First-principles data

AlInMgO4 (R3m) by SevenNet-l3i5 (machine-learned potential) -> C44 64.11 GPa, νH 0.321, longitudinal wave speed cL in a polycrystal 7.016 km s⁻¹, S-wave velocity of the polycrystalline material 3.604 km s⁻¹, Debye temperature ΘD from the average sound velocity 531.8 K
GeBi2Te4 (R-3m) by vdW-DF-cx -> volume 32.5 Å^3/atom [experiment: volume = 29.61 Å³/atom (diffraction)]
PbSnSSe (R3m) by r2SCAN+rVV10 (remark: doubtful: the gap is so narrow that the bands may be crossed or inverted) -> computed energy band gap 0.09 eV
KO3Br (R3m), (11-20) surface plane, 6.0-Å-thick slab by PBE+D3(BJ) (remark: doubtful: it includes the strain energy of another functional's geometry) -> specific surface energy 0.26 J m⁻²
MgAlB4 (Immm), neutral B vacancy, 24-atom cell, from the pure elements by revTPSS (remark: doubtful: it includes the strain energy of another functional's geometry) -> energy of formation 2.50 eV
WGeSi (I4mm) by DFT-PBE -> volume 14.6 Å^3/atom
NiPdSi2 (Pmn2_1), (0 1 0) surface plane, 10.7-Å-thick slab by vdW-DF2 (remark: doubtful: it includes the strain energy of another functional's geometry) -> specific surface energy 1.12 J m⁻²
Cd2SSe (P3m1), (11-20) surface, 4.3 Å film by DFT (LDA) -> CBM depth below vacuum 3.92 eV
alpha-WB (I41/amd), Ta substituting for W, 12.5% Ta by DFT (r2SCAN) -> density of states within about 0.4 eV of the Fermi energy 0.298 states/eV per atom
In2AlSb3 (P3m1), (11-20) surface, 9.1 Å film by LAK (remark: doubtful: it includes the strain energy of another functional's geometry) -> specific surface energy 0.46 J m⁻²
C (Fd-3m), (1 1 0) surface plane, 3.8 Å thick hydrogen-passivated film by PET-MAD-S 1.6 (machine-learned potential) -> surface energy referenced to the bulk and molecular H2 -0.682 J m⁻²
moissanite-6H (SiC), Al on the Si site (site 3 of 3), 1-in-24 replacement by DFT (LDA) -> computed width of the largest electronic gap close to EF 1.805 eV, computed E_gap (HOMO-LUMO) 0.000 eV [experiment: undoped SiC (6H, P63mc): band gap = 3.0 eV (300 K)]